With r2SCAN, we obtain for Pb₂HgS₂Cl₂ [C2/m, No. 12] a cell length a of 14.20 Å, a cell parameter along the b axis of 4.220 Å, a c-axis lattice parameter of 8.518 Å, a crystallographic density Dx of 5.993 g/cc, an average nearest-neighbor distance of 2.677 Å and an interaxial angle β in the conventional cell of 125.5 degrees.

Calculations on Sc₄RhCu₂In [R-3m, No. 166] (under an applied pressure of 8 GPa) with r2SCAN yield a cell length a of 4.589 Å, a c-axis lattice parameter of 22.51 Å, a crystallographic density Dx of 6.368 g/cc, an average nearest-neighbor distance of 2.715 Å, a distance from rhodium to the closest atom in its first coordination shell of 2.623 Å and a longest Rh–neighbour distance in the first coordination sphere of 2.766 Å.

With PBEsol, we obtain for Co₂NiSn [P4/mmm, No. 123] a cell length a of 3.662 Å, a c-axis lattice parameter of 3.699 Å, a crystallographic density Dx of 9.883 g/cc and an average nearest-neighbor distance of 2.590 Å.

With r2SCAN, we obtain for In₂Ga₄AlSb₇ [R3m, No. 160] ((11-20) in-plane biaxial strain of +4.5%) a cell length a of 4.558 Å, a c-axis lattice parameter of 79.42 Å, a crystallographic density Dx of 5.010 g/cc, an average nearest-neighbor distance of 2.739 Å, a distance from indium to the closest atom in its first coordination shell of 2.816 Å and a longest In–neighbour distance in the first coordination sphere of 2.934 Å.

With PBEsol, we obtain for Nb3Mn5Co3Zn [P3m1] (-1.5% uniaxial strain along [0001]) a cell length a of 4.721 Å, a c-axis lattice parameter of 7.562 Å, a crystallographic density Dx of 9.052 g/cc, an average nearest-neighbor distance of 2.433 Å, a distance from zinc to the closest atom in its first coordination shell of 2.673 Å and a longest Zn–neighbour distance in the first coordination sphere of 2.870 Å.

With HSE06, we obtain for MgB4 [Pnma] (+2.4% biaxial strain in the (100) plane) a cell length a of 5.345 Å, a cell parameter along the b axis of 4.478 Å, a c-axis lattice parameter of 7.583 Å, a crystallographic density Dx of 2.472 g/cc, an average nearest-neighbor distance of 1.861 Å and a distance from boron to the closest atom in its first coordination shell of 1.720 Å. When MgB4 (Pnma) is measured, a = 5.464, b = 4.428, c = 7.472 Å (diffraction, on the paper's own axes). When unstrained MgB4 (Pnma) is measured, the density is 2.495 g/cm³ (pycnometry).

Calculations on HfTiCoIn [P4mm, No. 99] (-2% strain applied along the [110] axis) with PBEsol yield a cell length a of 2.931 Å, a c-axis lattice parameter of 7.774 Å, a crystallographic density Dx of 9.948 g/cc, an average nearest-neighbor distance of 2.661 Å, a distance from cobalt to the closest atom in its first coordination shell of 2.515 Å and a longest Co–neighbour distance in the first coordination sphere of 2.931 Å.

With r2SCAN, we obtain for Fe2P-type Pt2Ge [P-62m] a cell length a of 6.728 Å, a crystallographic density Dx of 16.56 g/cc and an average nearest-neighbor distance of 2.482 Å. As measured, it has a = 6.683, c = 3.527 Å (Fe2P type).

With r2SCAN, we obtain for Ni₇GaAs₂ [I4/mmm, No. 139] ((001) in-plane biaxial strain of +2%) a cell length a of 3.706 Å, a c-axis lattice parameter of 18.12 Å, a crystallographic density Dx of 8.411 g/cc, an average nearest-neighbor distance of 2.364 Å, a distance from gallium to the closest atom in its first coordination shell of 2.497 Å and a longest Ga–neighbour distance in the first coordination sphere of 2.620 Å.

Calculations on MgHg2ZnTe4 [R3m] (R3m order with 40% unlike pairs) with HSE06 yield a cell length a of 4.553 Å, a c-axis lattice parameter of 44.53 Å, a crystallographic density Dx of 6.239 g/cc and an average nearest-neighbor distance of 2.759 Å.

Calculations on chalcopyrite AgAlSe2 [I-42d] with PBEsol yield a cell length a of 5.908 Å, a c-axis lattice parameter of 11.04 Å, a crystallographic density Dx of 5.049 g/cc and an average nearest-neighbor distance of 2.455 Å. Experimentally, it has a = 5.968 Å and a density of 5.07 g/cm³ (chalcopyrite, X-ray).

Calculations on MgCd2Zn2O5 [I-4m2] (+0.8% biaxial strain in the (001) plane) with r2SCAN yield a cell length a of 3.371 Å, a c-axis lattice parameter of 23.88 Å, a crystallographic density Dx of 5.626 g/cc, an average nearest-neighbor distance of 2.028 Å, a distance from cadmium to the closest atom in its first coordination shell of 2.197 Å and a longest Cd–neighbour distance in the first coordination sphere of 2.200 Å.

With PBEsol, we obtain for In3NAsSb [Cm] a cell length a of 7.074 Å, a cell parameter along the b axis of 4.106 Å, a c-axis lattice parameter of 10.51 Å, a crystallographic density Dx of 6.043 g/cc and an average nearest-neighbor distance of 2.425 Å.

Calculations on ordered Ge₂.₅Si₀.₅C₂ [Imm2, No. 44] (under an applied pressure of 6 GPa) with r2SCAN yield a cell length a of 2.994 Å, a cell parameter along the b axis of 3.532 Å, a c-axis lattice parameter of 25.11 Å, a crystallographic density Dx of 5.496 g/cc, an average nearest-neighbor distance of 1.956 Å and a distance from germanium to the closest atom in its first coordination shell of 1.900 Å.

With r2SCAN+D3(BJ), we obtain for Zr3Pt2S7Se3 [P3m1] a cell length a of 3.650 Å, a c-axis lattice parameter of 28.30 Å, a crystallographic density Dx of 5.721 g/cc and an average nearest-neighbor distance of 2.527 Å.

With rev-vdW-DF2, we obtain for VTiNbS₆ [Cm, No. 8] a cell length a of 17.01 Å, a cell parameter along the b axis of 3.277 Å, a c-axis lattice parameter of 6.225 Å, a crystallographic density Dx of 3.860 g/cc, an average nearest-neighbor distance of 2.410 Å and an interaxial angle β in the conventional cell of 107.8 degrees.

Calculations on O3-sodium cobalt oxide [R-3m, No. 166] (-1% strain applied along the [1-100] axis) with PBEsol yield a cell length a of 2.871 Å, a c-axis lattice parameter of 15.42 Å, a crystallographic density Dx of 5.125 g/cc, an average nearest-neighbor distance of 2.014 Å, a distance from cobalt to the closest atom in its first coordination shell of 1.916 Å and a longest Co–neighbour distance in the first coordination sphere of 1.925 Å. In the lab, unstrained NaCoO2 (rhombohedral, ABCABC oxygen packing, R-3m) shows a = 2.88, c = 15.58 Å (powder).

Calculations on Ta₂WMo₆ [C2/m, No. 12] (+2% strain applied along the [001] axis) with r2SCAN yield a cell length a of 13.07 Å, a cell parameter along the b axis of 4.465 Å, a c-axis lattice parameter of 5.385 Å, a crystallographic density Dx of 12.74 g/cc, an average nearest-neighbor distance of 2.728 Å and a distance from molybdenum to the closest atom in its first coordination shell of 2.722 Å.

Calculations on In₂Ga₅PSb₆ [R3m, No. 160] (+1.2% strain applied along the [0001] axis) with r2SCAN yield a cell length a of 4.347 Å, a c-axis lattice parameter of 75.90 Å, a crystallographic density Dx of 5.373 g/cc, an average nearest-neighbor distance of 2.640 Å, a distance from indium to the closest atom in its first coordination shell of 2.759 Å and a longest In–neighbour distance in the first coordination sphere of 2.841 Å.

Calculations on UCuSn [P6₃/mmc, No. 194] with PBEsol yield a cell length a of 4.844 Å, a c-axis lattice parameter of 5.636 Å, a crystallographic density Dx of 12.19 g/cc, an average nearest-neighbor distance of 2.804 Å, a distance from copper to the closest atom in its first coordination shell of 2.797 Å and a longest Cu–neighbour distance in the first coordination sphere of 3.132 Å.

With PBEsol, we obtain for Y3FeIn5 [P-62m] (remark: not the ground state) a cell length a of 7.429 Å, a c-axis lattice parameter of 4.324 Å, a crystallographic density Dx of 7.205 g/cc and an average nearest-neighbor distance of 2.862 Å.

Calculations on Al₂GaP₂As [I4mm, No. 107] ((110) in-plane biaxial strain of +0.5%) with r2SCAN yield a cell length a of 3.634 Å, a c-axis lattice parameter of 15.55 Å, a crystallographic density Dx of 4.214 g/cc, an average nearest-neighbor distance of 2.540 Å, a distance from phosphorus to the closest atom in its first coordination shell of 2.507 Å and a longest P–neighbour distance in the first coordination sphere of 2.585 Å.

With HSE06, we obtain for Hg₂Be₃Se₃Te₂ [Cm, No. 8] (-2% strain applied along the [010] axis) a cell length a of 13.42 Å, a cell parameter along the b axis of 3.916 Å, a c-axis lattice parameter of 10.01 Å, a crystallographic density Dx of 6.574 g/cc, an average nearest-neighbor distance of 2.365 Å and a distance from beryllium to the closest atom in its first coordination shell of 2.212 Å.

With r2SCAN, we obtain for Ni₃In [P6₃/mmc, No. 194] (-0.8% strain applied along the [0001] axis) a cell length a of 5.301 Å, a c-axis lattice parameter of 4.151 Å, a crystallographic density Dx of 9.564 g/cc, an average nearest-neighbor distance of 2.517 Å, a distance from nickel to the closest atom in its first coordination shell of 2.476 Å and a longest Ni–neighbour distance in the first coordination sphere of 2.824 Å. Experimentally, unstrained Ni3In (γ, D0_19, P63/mmc) has a = 5.332, c = 4.234 Å.